DFT results

Within MACE-MPA-0 (machine-learned potential), CuAlTe$_{2}$ (R-3m) is found to have a wavenumber of the lowest-lying optical phonon at the Brillouin zone centre (negative if imaginary) of 39.88 1/cm.

BeZn3SeTe3 (Amm2) was studied in PBEsol, where its volume per atom equals 25 Å³ per atom.

Hf$_{2}$AlSi$_{2}$ (Immm) (-1.6% biaxial strain in the (010) plane) was studied in HSE06, where its electronic DOS in a window of about ±0.2 eV centered on the Fermi energy equals 0.331 states/eV per atom, its strain energy E$_{s}$ equals 7.321 meV per atom and its avg. in-plane stress (+ = tension) equals -4.574 GPa.

Within WC, Ru$_{2}$CuAl$_{3}$ (P4/mmm) is found to have a volume per atom of 13 Å³ per atom.

GaAl$_{3}$Sb$_{4}$ (R3m) was studied in r2SCAN, where its calculated E$_{g}$ equals 1.0 eV.

Within r2SCAN, RbTaF6 (Fm-3m) (+1% uniaxial strain along [001]) is found to have an ε$_{s}$ of 3.

Cr$_{2}$Mn$_{3}$Al (P4/mmm) was studied in PBEsol, where its electronic DOS in a window of about ±0.2 eV centered on the Fermi energy equals 0.701 states/eV per atom.

Within PBEsol, half-Heusler TiIrAs (F-43m) (remark: doubtful) is found to have an electron effective mass of 0.25 m_0.

Within HSE06, Pd$_{2}$CuZn (C2/m) is found to have an electronic DOS in a window of about ±0.2 eV centered on the Fermi energy of 0.312 states/eV per atom and an average electron speed at the Fermi level of 8.290 10⁵ m/s.

Within DD-RSH-CAM, Rb$_{2}$MgC$_{2}$O$_{6}$ (R-3m) is found to have a calculated E$_{g}$ of 9.3 eV.

Within r2SCAN, α-hexacelsian (BaAl$_{2}$Si$_{2}$O$_{8}$) is found to have a volume per atom of 15 Å³ per atom. Experiment gives BaAl2Si2O8 (P21/c) a volume of 14.35 Å³/atom (diffraction).

Within HSE06, Ti$_{4}$PtPd (P4/mmm) is found to have a formation energy from the elements of -0.7 eV atom⁻¹.